PBEsol gives Bi4NO4Br [C2/m] a shortest O–neighbor distance in the first coordination shell of 2.183 Å and a longest center-to-vertex distance in the O coordination polyhedron of 2.467 Å.

GFN1-xTB (tight binding) gives GeSi2N4 [Pm] (biaxial ε∥ = -1%, (001) plane) a computed band gap of 4.01 eV.

LDA predicts that Al2Co [P-3m1] has a frequency of the lowest Γ-point optical mode (negative values denote imaginary frequencies) of 179.0 cm⁻¹.

MACE-MPA-0 (machine-learned potential) predicts that Ga3In2YSc3As9 [P31m] has a B0 of 72 GPa.

PBEsol predicts that Ti3SrBa2O9 [Cmmm] has an average volume per atom of 12.3 Å3/atom.

r2SCAN+rVV10 predicts that B2 TiRu [Pm-3m] has a DOS near EF (about ±0.2 eV) of 0.221 states/eV per atom and an avg. Fermi velocity vF of 7.528 10⁵ m/s.

PET-OMAD-S (machine-learned potential) predicts that ZrNbN2 [I41/amd] (+2% biaxial strain in the (001) plane) has a strain energy of 16.15 meV per atom and an average in-plane stress (tensile positive) of 11.16 GPa.

PBE predicts that Al2CuCo [P4/mmm] has a unit cell dimension a of 2.896 Å, a c-axis lattice parameter of 5.984 Å, a density ρ of 5.836 g/cm^3 and a mean nearest-neighbour distance of 2.509 Å.

PBEsol predicts that tellurium [Pm-3m] (ε_[110] = -3%, uniaxial) (remark: doubtful) has a strain energy of 1.235 meV per atom.

rVV10 predicts that Ge2In2Te5 [P-3m1] has a density ρ of 6.068 g/cm^3, a mean nearest-neighbour distance of 2.982 Å, a unit cell dimension a of 4.335 Å, a c-axis lattice parameter of 17.03 Å and a mean bond length between the In site and its 3 nearest neighbours of 2.928 Å.

rev-vdW-DF2 predicts that TaPtTe4 [C2/m] has an average volume per atom of 28.5 Å3/atom.

PET-OMat-S (machine-learned potential) gives RuNiPtSi6 [Imm2] a formation energy of -0.40 eV per atom.

SCAN predicts that LuVIn [Fmm2] (remark: doubtful: it includes the strain energy of another functional's geometry) has a formation energy of -0.20 eV per atom.

PBEsol gives Sn2HfPb3O9 [Cmmm] a computed lowest direct bandgap of 2.591 eV.

PBE+U gives Sn2IrIn2Eu [Cmcm] a unit cell dimension a of 4.549 Å, a unit-cell parameter b of 17.61 Å and a c-axis lattice parameter of 7.397 Å.

PET-MAD-S 1.6 (machine-learned potential) predicts that Al5Ni3 [P4/mmm] (biaxial ε∥ = -2%, (001) plane) has an average volume per atom of 12.7 Å3/atom.

LAK gives tetragonal germania a CBM effective mass of 0.25 m0.

PET-OMAD-S+D3(BJ) (machine-learned potential) gives wurtzite cadmium selenide (ε_[0001] = +3%, uniaxial) an average volume per atom of 27.5 Å3/atom. In experiments on unstrained CdSe (P63mc), the volume is 28.05 Å³/atom (diffraction).

HSE06 gives InB2PAs2 [P3m1] (using the GaB2PAs2 cell parameters) a computed band gap of 0.44 eV.

PBE+D3(BJ) gives Ta2PtP3F3 [Cm] a density ρ of 8.120 g/cm^3, a mean nearest-neighbour distance of 2.194 Å, a unit cell dimension a of 12.43 Å, a unit-cell parameter b of 2.744 Å, a c-axis lattice parameter of 9.358 Å and a lattice angle β of the conventional cell of 115.0 deg.

PET-OMat-S (machine-learned potential) predicts that Zn6SSe2Te3 [P3m1] has an average volume per atom of 26.0 Å3/atom.

RPBE predicts that W2TaTiN4 [P3m1] (at a pressure of 6 GPa) has a DOS near EF (about ±0.2 eV) of 0.501 states/eV per atom.

PBEsol predicts that a sheet of TiZrNTe2 (+1.5% biaxial strain in its plane) (remark: doubtful) has a work function Φ of 4.60 eV.

MACE-MPA-0 (machine-learned potential) predicts that cubic hafnia [Fm-3m] (at a pressure of 8 GPa) has an average volume per atom of 10.6 Å3/atom. When HfO2 (Fm-3m) at ambient pressure is measured, the volume is 11.15 Å³/atom (diffraction).